| crystal | space group | case | method | remark | volume [Å³ per atom] | expt. |
|---|---|---|---|---|---|---|
| Sn4SSeTe2 | C2/m | - | DFT (PBE) | - | 29.4 | - |
| rhombohedral As1 Au1 Cl1 Sb1 | R3m, #160 | - | DFT (PBE) | - | 25.5 | - |
| ScAg2Mg | Fm-3m | -2.4% biaxial strain in the (110) plane | DFT (PBE) | - | 18.7 | - |
| Mg3ZnO4 | Pmm2 | - | SevenNet-l3i5 (machine-learned potential) | - | 11.5 | - |
| orthorhombic Mo1 Nb1 | Cmmm, #65 | - | PET-OMAD-S (machine-learned potential) | - | 16.3 | - |
| monoclinic Ge6 Si5 Sn1 | C2, #5 | - | DFT (PBE) | - | 23.3 | - |
| GeSi5N8 | Pm | -1.5% uniaxial strain along [010] | DFT (PBE) | - | 10.9 | - |
| monoclinic Nb1 O8 Sc2 Ta1 | P2, #3 | +1.2% axial strain in the [100] direction | MACE-MPA-0 (machine-learned potential) | - | 12.1 | - |
| GeZr2O6 | C2 | - | SevenNet-l3i5 (machine-learned potential) | doubtful | 23.1 | - |
| tetragonal Bi1 O10 Ta1 V2 | P4, #75 | - | SevenNet-l3i5 (machine-learned potential) | - | 14.6 | - |
| TaNbC2 | R-3m | - | DFT (PBE) | - | 11.2 | - |
| monoclinic Fe1 P1 S3 | C2/m, #12 | (001) plane strained biaxially by -2.4% | rev-vdW-DF2 | not the ground state | 18.1 | unstrained Fe1 P1 S3 (C2/m): volume 19.73 Å³/atom (diffraction) |
| Pt3Ta2Se8 | Pbam | -1% biaxial strain in the (001) plane | SevenNet-0+D3(BJ) (machine-learned potential) | - | 20.7 | - |
| calcite-type MgCO3 | - | - | PBE+D3 | - | 9.5 | volume 9.31 Å³/atom (diffraction) |
| triclinic Al2 Ge3 Li2 O12 Si1 | P1, #1 | -0.8% axial strain in the [100] direction | DFT (PBE) | - | 10.8 | - |
| AlBAs2 | C2/m | - | rev-vdW-DF2 | - | 18.4 | - |